Computed values

When a (110)-oriented cubic indium nitride surface (5.4 Å thick film) is calculated with r2SCAN, the mean nearest-neighbor separation is 2.092 Å, the film thickness (nucleus to nucleus) is 3.627 Å and the min. internuclear distance is 2.063 Å.
When a Bi substitutional on Si (site 2 of 4) in Ti2PtNiSi4 (space group Pm, No. 6) (doped with 6.25% bismuth) is calculated with PBE, the density of states within about 0.4 eV of the Fermi energy is 0.530 states/eV per atom.
When GeCrTe3 (space group R-3, No. 148) is calculated with PBE+D3(BJ), the maximum spin magnetic moment on a single atom is 2.804 Bohr magnetons. When it is measured, the ordered moment is 3 μB (layered van der Waals crystal, ferromagnetic, single crystal, for Cr, 10 K, magnetization).
We ran PBE+D3(BJ) on a neutral missing Sn atom (next to 6 S) in Sn2Mo2S7Se (space group Pm, No. 6) (calculated in a cell of 24 atoms) and found that its density of states within about 0.4 eV of the Fermi energy is 0.456 states/eV per atom.
When a (11-20)-oriented vanadium aluminum carbide MAX phase surface (4.3 Å thick film) is calculated with PBEsol, the mean nearest-neighbor separation is 2.106 Å, the film thickness (nucleus to nucleus) is 2.927 Å and the min. internuclear distance is 1.918 Å.
We ran HSEsol on Sb2SeTe2 (space group R3m, No. 160) and found that its calculated band gap is 0.27 eV. When Sb2SeTe2 (R-3m) is measured, the band gap is 0.34 eV (296 K, optical transmission).
When a (10-10) film of Ni (about 9 Å thick, with Au for the outermost Ni) is calculated with revPBE, the work function is 5.06 eV.
When GeSi2N4 (space group P21/m, No. 11) is calculated with PBE, the lattice parameter a is 7.793 Å, the b-axis lattice constant is 2.985 Å, the c-axis length is 7.824 Å, the mass density is 3.881 g cm⁻³, the mean nearest-neighbor separation is 1.758 Å and the conventional unit-cell parameter β is 119.7 deg.
When a neutral missing Sn atom in lead metastannate (space group Cmcm, No. 63) (30-atom supercell, elemental reference states) is calculated with PBEsol+D3(BJ) (remark: doubtful: it includes the strain energy of another functional's geometry), the E_form is 8.37 eV.
We ran HSE06@PBE on a neutral Si-on-Ge antisite defect (site 1 of 2) in Ge2SnSiO8 (space group P1, No. 1) (calculated in a cell of 36 atoms) and found that its calculated largest gap near EF is 5.255 eV and its calculated ε(lowest unoccupied) − ε(highest occupied) is 5.255 eV.
We ran PBEsol on a (0001)-oriented slab of tantalum disilicide (approximately 9 Å thick) and found that its density of states within about 0.2 eV of the Fermi energy is 0.735 states/eV per atom.
We ran HSE06 on an In substitutional on Cd in cadmium aluminate (space group I41/amd, No. 141) (1 out of 4) (remark: doubtful) and found that its total spin magnetic moment of the cell is 0.499 Bohr magnetons and its maximum spin magnetic moment on a single atom is 0.144 Bohr magnetons.
When a (111)-oriented Rb2OsBr6 surface (space group Fm-3m, No. 225) (11.9 Å thick film) is calculated with r2SCAN, the density of states within about 0.2 eV of the Fermi energy is 0.481 states/eV per atom, the spin polarization near the Fermi level is -100 % and the maximum spin magnetic moment on a single atom is 1.247 Bohr magnetons.
We ran PET-OMat-S (machine-learned potential) on a (010)-oriented OsSbSe surface (space group P21/c, No. 14) (9.5 Å thick film) and found that its specific surface energy is 0.96 J m⁻².
We ran r2SCAN on LaCo2B2 (space group I4/mmm, No. 139) and found that its density of states within about 0.2 eV of the Fermi energy is 0.394 states/eV per atom.
When the (110) surface of L10 NiZn (space group P4/mmm) (7.7 Å film) is calculated with PBE, the mean nearest-neighbor separation is 2.487 Å, the film thickness (nucleus to nucleus) is 5.938 Å and the min. internuclear distance is 2.447 Å.
We ran rSCAN on MgIn2TiN4 (space group P-6m2, No. 187) (remark: doubtful: it includes the strain energy of another functional's geometry) and found that its E_form is -0.56 eV/atom.
When TaWCo4 (space group P-6m2, No. 187) is calculated with PET-OMat-S (machine-learned potential), the elastic constant C44 is 79.61 GPa and the Hill-averaged Poisson ratio is 0.300.
We ran PBE on a (100)-oriented TaNbC2 surface (space group C2/m, No. 12) (22.4 Å thick film) and found that its work function is 3.65 eV.
When a 2D sheet of Mo2S2SeTe (space group Pm, No. 6) (1 ML) is calculated with HSE06@PBE (remark: doubtful), the E_vac − E_CBM is 3.06 eV.
We ran PBEsol on a (010)-oriented CrFeAs2 surface (space group Pmc21, No. 26) (12.1 Å thick film) and found that its magnetization M is 0.68 μB per atom.
When Zr3SnSi4S2O14 (space group Pm) is calculated with SCAN (remark: doubtful: it includes the strain energy of another functional's geometry), the E_form is -2.82 eV/atom.
When InAl3Ga2N6 (space group P1, No. 1) is calculated with PET-MAD-S 1.6+D3(BJ) (machine-learned potential), the V/N is 11.4 Å³/atom.
We ran PBE on LiIrAl2 (space group Fm-3m, No. 225) and found that its density of states within about 0.4 eV of the Fermi energy is 0.377 states/eV per atom.